First-principles data

As measured, InN (P63mc) has a volume of 15.39 Å³/atom (diffraction). Calculations on wurtzite InN in P63mc with PBE0 yield a volume of 15.4 Å3/atom. When Tl (P63/mmc) is measured, the volume is 28.04 Å³/atom (5 K, diffraction). With MS2, we obtain for Tl in P63/mmc a volume of 28.5 Å3/atom. Experimentally, Bi7O5F11 (C2) has a volume of 14.85 Å³/atom (293 K, diffraction). Calculations on monoclinic Bi$_{7}$O$_{5}$F$_{11}$ in C2, #5 with RPBE yield a volume of 16.8 Å3/atom. With rev-vdW-DF2, we obtain for orthorhombic PbVO$_{3}$Cl in Pnma, #62 a volume of 15.9 Å3/atom. As measured, WC (P-6m2) has a volume of 10.38 Å³/atom (300 K, diffraction). Calculations on hexagonal WC in P$\bar{6}$m2, #187 with DFT-HSE06 yield a volume of 10.3 Å3/atom. As measured, InBr (Cmcm) has a volume of 32.67 Å³/atom (diffraction). Calculations on orthorhombic InBr in Cmcm, #63 with r2SCAN+rVV10 yield a volume of 31.1 Å3/atom. Calculations on HfB2O5 in P21/c with r2SCAN+D4 yield a volume of 8.4 Å3/atom. Calculations on monoclinic KB$_{3}$O$_{5}$ in P2$_{1}$/c, #14 with r2SCAN+rVV10 yield a volume of 11.8 Å3/atom. Calculations on chalcopyrite CdSnAs$_{2}$ with B3LYP yield a volume of 29.9 Å3/atom. In experiments on HfPdSn (F-43m), the volume is 20.83 Å³/atom (diffraction). With LAK, we obtain for half-Heusler HfPdSn in F-43m a volume of 22.0 Å3/atom. Experiment gives KClO3 (P21/m) a volume of 17.05 Å³/atom (diffraction). With SCAN, we obtain for monoclinic KClO$_{3}$ in P2$_{1}$/m, #11 a volume of 16.7 Å3/atom. When K2ReH9 (P-62m) is measured, the volume is 12.23 Å³/atom (diffraction). Calculations on hexagonal K$_{2}$ReH$_{9}$ in P$\bar{6}$2m, #189 with DFT-PBE yield a volume of 12.5 Å3/atom. Experimentally, CuI (F-43m) has a volume of 27.74 Å³/atom (diffraction). With PBEsol, at 300 K with vibrations, on the crystal relaxed again in that, we obtain for γ-CuI in F$\bar{4}$3m, #216 a volume of 26.6 Å3/atom. When Mo5Si3 (I4/mcm) is measured, the volume is 14.17 Å³/atom (diffraction). Calculations on D8m Mo$_{5}$Si$_{3}$ with MACE-MPA-0 (a learned potential that was trained on PBE), at its own relaxed structure and not DFT's yield a volume of 14.3 Å3/atom. When Pr2Te4O11 (C2/c) is measured, the volume is 15.30 Å³/atom (diffraction). With DFT-PBE, we obtain for monoclinic Pr$_{2}$Te$_{4}$O$_{11}$ in C2/c, #15 a volume of 16.4 Å3/atom. Experiment gives Ag3PO4 (P-43n) a volume of 13.68 Å³/atom (diffraction). Calculations on cubic Ag$_{3}$PO$_{4}$ in P$\bar{4}$3n, #218 with HSE06+D3 yield a volume of 13.4 Å3/atom. In the lab, Ni2B (I4/mcm) shows a volume of 8.82 Å³/atom (diffraction). Calculations on Ni2B in I4/mcm with r2SCANh yield a volume of 8.4 Å3/atom. Measurements on Ag5IO6 (R-3c) find a volume of 13.63 Å³/atom (diffraction). Calculations on rhombohedral Ag$_{5}$IO$_{6}$ in R$\bar{3}$c, #167 with LAK yield a volume of 14.4 Å3/atom. In the lab, Ba2BiFeS5 (Pnma) shows a volume of 26.52 Å³/atom (293 K, diffraction). With r2SCAN+rVV10, we obtain for orthorhombic Ba$_{2}$BiFeS$_{5}$ in Pnma, #62 a volume of 26.4 Å3/atom. Calculations on MgCu2-type GdAl$_{2}$ with rev-vdW-DF2 yield a volume of 20.4 Å3/atom. In the lab, ThSi2 (P6/mmm) shows a volume of 19.35 Å³/atom (diffraction). Calculations on hexagonal ThSi$_{2}$ in P6/mmm, #191 with BLYP yield a volume of 21.7 Å3/atom. Experiment gives ZnS (P63mc) a volume of 19.81 Å³/atom (diffraction). With r2SCAN+rVV10, we obtain for 2H-ZnS a volume of 19.4 Å3/atom. Experimentally, TaCo2 (Fd-3m) has a volume of 12.59 Å³/atom (diffraction). With PET-OMat (a learned potential that was trained on PBE), at its own relaxed structure and not DFT's, we obtain for C15 TaCo$_{2}$ a volume of 12.6 Å3/atom. Calculations on CeIr2 in Fd-3m with DFT-r2SCAN yield a volume of 18.2 Å3/atom.